{"compound": "CrNi2In", "space_group": "Pm-3m", "method": "r2SCAN", "magnetic moment per atom [μB per atom]": 0.71}
{"compound": "Al4Ir3RhCo2", "space_group": "Amm2", "method": "MACE-MPA-0 (machine-learned potential)", "remark": "without LO-TO splitting", "ω_max(Γ) [1/cm]": 312}
{"compound": "PbSnS2", "space_group": "Amm2", "system": "+0.5% (001) biaxial strain", "method": "HSE06", "calculated band-gap energy [eV]": 1.15, "measured": "unstrained PbSnS2 (Pnma): optical gap = 1.05 eV"}
{"compound": "Cl", "space_group": "Cmce", "method": "r²SCAN+D3(BJ)", "atomic volume [Å3/atom]": 26.0, "measured": "volume = 27.53 Å³/atom (22 K, diffraction)"}
{"compound": "InGaSb2", "space_group": "P4/mmm", "method": "r2SCAN", "ΔEf [eV per atom]": 0.04}
{"compound": "Ga3PAsSb", "space_group": "P3m1", "system": "P3m1 ordered phase, 25% dissimilar pairs", "method": "PET-MAD-S 1.6 (machine-learned potential)", "C44 [GPa]": 34.41, "frequency of the highest optical mode at Γ in the computed cell [1/cm]": 360.9, "energy relative to the P3m1 ordering with 33% unlike pairs [meV per atom]": 1.882, "ν (Hill average)": 0.243, "Vickers hardness HV from an empirical formula [GPa]": 5.753, "aggregate compressional wave velocity VP [km s⁻¹]": 4.707}
{"compound": "CaPb2O5", "space_group": "C2/c", "method": "vdW-DF-cx", "hole conductivity effective mass (directional harmonic mean) [m₀]": 1.635}
{"compound": "Sr2Pt3ZnSb4", "space_group": "P-4m2", "method": "r2SCAN", "ΔEf [eV per atom]": -0.78}
{"compound": "ScAgNiGa", "space_group": "P63mc", "method": "PET-OMat-S (machine-learned potential)", "atomic volume [Å3/atom]": 16.7}
{"compound": "MgAg2MoSe4", "space_group": "I-4", "method": "PET-OMat-S (machine-learned potential)", "remark": "not the ground state", "atomic volume [Å3/atom]": 26.9}
{"compound": "Hg2Cd5S7", "space_group": "I-4m2", "method": "r2SCAN", "Debye temperature ΘD from the average sound velocity [K]": 196.3}
{"compound": "Co4Ni3", "space_group": "I4/mmm", "method": "r2SCAN", "remark": "doubtful: it includes the strain energy of another functional's geometry", "ΔEf [eV per atom]": -0.01}
{"compound": "wurtz-stannite Cu2HgSiS4", "method": "SOGGA", "calculated band-gap energy [eV]": 0.57}
{"compound": "ZrTi5AlP2", "space_group": "Amm2", "system": "using the ZrTi5AlAs2 cell parameters", "method": "r²SCAN-L", "density of states N(E) averaged over approximately EF ± 0.2 eV [states/eV per atom]": 0.498}
{"compound": "Sc3P2Bi", "space_group": "P63/mmc", "method": "HSE06", "remark": "doubtful: it includes the strain energy of another functional's geometry", "ΔEf [eV per atom]": -1.41}
{"compound": "K2NiPbO4", "space_group": "P2/m", "system": "spins alternating (100) planes", "method": "HISS", "remark": "doubtful: it includes the strain energy of another functional's geometry", "E − E(FM start) [meV per Ni atom]": -0.35}
{"compound": "Ta3Ir2PdGaAl2", "space_group": "Amm2", "method": "MS-PBEl", "spectral reflectance at 589 nm [%]": 52.44, "589 nm refractive index": 4.000, "extinction coefficient at 589 nm": 2.940, "193 nm refractive index": 1.641, "extinction coefficient at 193 nm": 2.554}
{"compound": "CrRh2Ge", "space_group": "I4/mmm", "method": "PBEsol", "maximum site-projected spin moment [μ_B]": 2.412}
{"compound": "NiAl3", "space_group": "Pmmm", "system": "-1.6% (001) biaxial strain", "method": "WC", "density of states N(E) averaged over approximately EF ± 0.2 eV [states/eV per atom]": 0.375, "average Fermi velocity [10⁵ m/s]": 7.978}
{"compound": "Re3Cr2", "space_group": "P4/mmm", "method": "SCAN", "remark": "doubtful: it includes the strain energy of another functional's geometry", "ΔEf [eV per atom]": 0.01}
{"compound": "RbNaAg2Se2", "space_group": "C2/m", "method": "PBEsol+U", "calculated minimum direct energy gap [eV]": 2.180}
{"compound": "TbAuCu4", "space_group": "F-43m", "method": "PBEsol", "remark": "doubtful", "density of states N(E) averaged over approximately EF ± 0.2 eV [states/eV per atom]": 1.607}
{"compound": "C8H18N2Te4", "space_group": "C2/m", "method": "r²SCAN+rVV10", "hole conductivity effective mass (directional harmonic mean) [m₀]": 1.224}
{"compound": "MgVI4", "space_group": "C2/m", "system": "spin spiral, turn angle 120°", "method": "HSE06+D3(BJ)", "maximum site-projected spin moment [μ_B]": 2.659, "E − E(FM start) [meV per V atom]": 11.39}
{"compound": "MgSc3Ru6Ni2", "space_group": "R3m", "method": "PET-OMat-S (machine-learned potential)", "minimum optical phonon frequency ω_min at the Γ point (imaginary modes negative) [1/cm]": 77.27}
{"compound": "Cr2FePt9", "space_group": "P4/mmm", "method": "r²SCAN+rVV10", "remark": "doubtful: it includes the strain energy of another functional's geometry", "ΔEf [eV per atom]": -0.32}
{"compound": "Sb5Ga3N4As4", "space_group": "R3m", "method": "PET-MAD-S 1.6 (machine-learned potential)", "ΔEf [eV per atom]": 0.32}
{"compound": "MgCdZnTe3", "space_group": "P63mc", "method": "HSE12", "electron effective mass [m₀]": 0.14}
{"compound": "SrPbSn2O6", "space_group": "I-42m", "system": "+1.5% (100) biaxial strain", "method": "LDA", "hole conductivity effective mass (directional harmonic mean) [m₀]": 1.317}
{"compound": "LuIrSi3", "space_group": "I4mm", "method": "PBEsol", "density of states N(E) averaged over approximately EF ± 0.2 eV [states/eV per atom]": 0.275}
{"compound": "Sn2S3Se", "space_group": "C2/m", "system": "+2% (001) biaxial strain, out-of-plane dimension fixed", "method": "rev-vdW-DF2", "remark": "doubtful", "electron effective mass [m₀]": 0.42}
{"compound": "Ba4Ni", "space_group": "Fdd2", "system": "+2% (001) biaxial strain, out-of-plane dimension fixed", "method": "r2SCAN", "calculated band-gap energy [eV]": 0.00}